InBN₂ (P3m1, #156) / PET-MAD-S 1.6 (machine-learned potential) / cell volume per atom: 10.5 Å³/atom
Pb2ZrNbO6 (P4/mmm), at 9 GPa / PET-OMat-S (machine-learned potential) / cell volume per atom: 13.6 Å³/atom
ZrGeO4 (I-4m2) / PBEsol / cell volume per atom: 12.4 Å³/atom; vs experiment: ZrGeO4 (I41/a): volume 10.41 Å³/atom (diffraction)
Ti₂NbCN₂ (Amm2, #38), -1% biaxial strain in the (100) plane / PBEsol / cell volume per atom: 9.8 Å³/atom
selenious anhydride (SeO₂) (P4₃2₁2, #96) / PBEsol / cell volume per atom: 14.0 Å³/atom; vs experiment: SeO2 (P42/mbc): volume 14.75 Å³/atom (286 K, diffraction)
MgZn₄O₅ (R3m, #160) / revPBE+D3(BJ) / cell volume per atom: 12.1 Å³/atom
Mg3Cr2O7 (Cmcm) / PBE+U / cell volume per atom: 10.3 Å³/atom
Ag₂In₂SeTe₃ (C2, #5) / PBEsol / cell volume per atom: 31.3 Å³/atom
Ni₃Au₃Sn₂ (R3̄m, #166), +1% biaxial strain in the (10-10) plane / PBEsol / cell volume per atom: 15.9 Å³/atom
B82 Ni₂In, at 6 GPa / CHGNet 0.3.0 (machine-learned potential) / cell volume per atom: 13.5 Å³/atom; vs experiment: Ni2In (P63/mmc) at ambient pressure: volume 13.56 Å³/atom (diffraction)
CsCeO2 (P4/mmm), +1% uniaxial strain along [001] / LDA / cell volume per atom: 21.4 Å³/atom
zinc monoxide (ZnO) (P4/mmm, #123), -2% biaxial strain in the (001) plane / LDA / cell volume per atom: 12.8 Å³/atom; vs experiment: unstrained ZnO (P63mc): volume 11.80 Å³/atom (diffraction)